Simulation summary

tetragonal AlBiO₃ (space group I4/mcm)
functional: SevenNet-0 (machine-learned potential)
volume per atom: 11.0 Å³/atom

rhombohedral Sn₃O (space group R3̄c)
functional: DFT (PBE)
volume per atom: 22.8 Å³/atom

hexagonal ReMoSe₄ (space group P6̄m2)
functional: LDA (VWN)
density of states N(E) averaged over approximately E_F ± 0.2 eV: 0.546 states/eV per atom

KO3Cl (space group Pnma)
functional: r2SCAN meta-GGA
unit-cell edge length a: 13.09 Å
unit-cell parameter b: 5.563 Å
unit cell dimension c: 4.634 Å
density: 2.413 g/cm³
⟨d_NN⟩: 1.750 Å
minimum distance from Cl to its nearest neighbors: 1.489 Å
expt.: a = 13.368, b = 5.582, c = 4.65 Å (296 K, diffraction, on the paper's own axes); KO3Cl (P21/m): density = 2.34 g/cm³ (290 K)

alpha-quartz SiO2 (space group P3221), +1% biaxial strain in the (0001) plane, other dimensions held
functional: r2SCAN meta-GGA
⟨d_NN⟩: 1.613 Å
minimum distance from O to its nearest neighbors: 1.613 Å
distance from O to its farthest first-shell neighbor: 1.617 Å

Pd2GaSb (space group Pmn21)
functional: DFT (PBEsol)
density of states N(E) averaged over approximately E_F ± 0.2 eV: 0.289 states/eV per atom

hexagonal ReNbS₄ (space group P6̄m2)
functional: rev-vdW-DF2
heat of formation: -0.83 eV/atom

orthorhombic NiPtCo₃Fe₅ (space group Amm2)
functional: DFT (PBEsol)
heat of formation: -0.01 eV/atom

rhombohedral ordered Hg₀.₅Zn₀.₅Se (space group R3̄m)
functional: PET-MAD-S 1.6 (machine-learned potential)
softest optical mode frequency at q = 0 (negative if unstable): -73.94 cm^-1

body-centered cubic Ag
functional: SCC-DFTB (tight binding)
density of states N(E) averaged over approximately E_F ± 0.2 eV: 0.349 states/eV per atom
mean Fermi speed: 11.52 10⁵ m/s
ΔE vs. FCC: 5.57 meV/atom

tetragonal MoWPb₂O₈ (space group I4̄), -1.5% (100) biaxial strain
functional: DFT (PBE)
volume per atom: 15.4 Å³/atom

orthorhombic ReTe₂ (space group Pnma)
functional: SevenNet-0 (machine-learned potential)
remark: doubtful: it includes the strain energy of another functional's geometry
heat of formation: -0.11 eV/atom

NaCl-type CdTe
functional: DFT (PBE)
D(E_F): 0.542 states/eV per atom
mean Fermi speed: 4.648 10⁵ m/s
arithmetic mean of the Voigt and Reuss shear moduli: 18.22 GPa
E_Hill: 48.41 GPa
elastic stiffness coefficient c11: 82.28 GPa
elastic stiffness coefficient c12: 29.35 GPa
expt.: CdTe (F-43m): shear modulus = 13.9 GPa (polycrystal); CdTe (zincblende, F-43m): Young's modulus = 37 GPa

TaWMo3N5 (space group P3m1)
functional: DFT-LDA
density of states N(E) averaged over approximately E_F ± 0.2 eV: 0.425 states/eV per atom

TiNbAl6 (space group Cmmm)
functional: DFT (PBE)
distance from Nb to its farthest first-shell neighbor: 2.896 Å

LiNbO3 (space group R-3c)
functional: DFT (PBEsol)
volume per atom: 9.4 Å³/atom
expt.: volume = 10.29 Å³/atom (diffraction)

orthorhombic HfNbTi₂Si₄ (space group Pmmm)
functional: TPSS
remark: doubtful: it includes the strain energy of another functional's geometry
heat of formation: -0.51 eV/atom

hexagonal Hg₂Th (space group P6₃/mmc), -2.4% (101̄0) biaxial strain
functional: r2SCAN meta-GGA
unit cell dimension c: 7.417 Å
density: 13.88 g/cm³
⟨d_NN⟩: 2.971 Å
minimum distance from Hg to its nearest neighbors: 2.859 Å
distance from Hg to its farthest first-shell neighbor: 3.669 Å
out-of-plane strain ε_⊥ for the (101̄0) orientation: 2.457 %
expt.: unstrained Hg2Th (P63/mmc): a = 4.82, c = 7.49 Å (diffraction)

LiTi2Se4 (space group Fd-3m)
functional: TPSS
remark: doubtful
density of states N(E) averaged over approximately E_F ± 0.4 eV: 0.539 states/eV per atom

SbNb2VO10 (space group Pm)
functional: SevenNet-0 (machine-learned potential)
volume per atom: 13.8 Å³/atom

AuZnH2 (space group P4/mmm)
functional: DFT-LDA
density of states N(E) averaged over approximately E_F ± 0.2 eV: 0.140 states/eV per atom

TaW2MoP4 (space group Cm), -0.8% biaxial strain in the (001) plane
functional: PET-OMAD-S (machine-learned potential)
volume per atom: 14.3 Å³/atom

hexagonal CuTi (space group P6̄m2), -1.6% (0001) biaxial strain
functional: DFT (PBEsol)
remark: without LO-TO splitting
highest phonon wavenumber at q = 0 (without LO–TO splitting): 254 cm^-1

tetragonal PtAl₂ (space group I4/mcm)
functional: r2SCAN meta-GGA
density: 8.595 g/cm³
⟨d_NN⟩: 2.623 Å
unit-cell edge length a: 6.039 Å
unit cell dimension c: 5.277 Å
⟨d_NN⟩ (Pt site, 10-fold coordination): 2.626 Å
expt.: PtAl2 (Fm-3m): density = 7.963 g/cm³ (X-ray)

orthorhombic Al₂In₂P₃Sb (space group Cmm2), ordered P2 structure
functional: DFT (PBEsol)
E − E(Cmm2 ordering): 0.000 meV/atom

trigonal SnTe₂ (space group P3̄m1)
functional: DFT-LDA
volume per atom: 29.3 Å³/atom

Ti4TaC2N3 (space group R3m)
functional: PET-MAD-S 1.6 (machine-learned potential)
arithmetic mean of the Voigt and Reuss shear moduli: 160.0 GPa
E_Hill: 396.7 GPa
elastic stiffness coefficient c11: 455.7 GPa
elastic stiffness coefficient c12: 145.6 GPa
elastic stiffness coefficient c13: 162.5 GPa
elastic stiffness coefficient c33: 432.1 GPa

rhombohedral SiGe₂N₄ (space group R3m)
functional: WC
volume per atom: 9.6 Å³/atom

trigonal GaInCu₂O₄ (space group P3̄m1), uniaxial strain ∥ [0001]: +1.5%
functional: GW (G₀W₀@PBE)
calculated lowest direct bandgap: 2.129 eV

LiAlTi2O6 (space group Pmm2), at 9 GPa
functional: DFT (PBE)
volume per atom: 10.5 Å³/atom

SbVTe₄, ultrathin sheet, +1.5% in-plane uniaxial strain perpendicular to the shortest lattice vector
functional: DFT (PBEsol)
net magnetization: 0.15 μ_B/atom

tetragonal Ba₂SbTaO₆ (space group P4/mmm)
functional: MACE-MPA-0 (machine-learned potential)
remark: without LO-TO splitting
highest phonon wavenumber at q = 0 (without LO–TO splitting): 654 cm^-1